Calculated properties

* ScAgZn2 (Fm-3m): DFT (LDA) cell volume per atom 15 Å^3/atom
* BPS$_4$ (I222, #23): vdW-DF-C09 cell volume per atom 21 Å^3/atom [expt.: volume = 22.15 Å³/atom (diffraction)]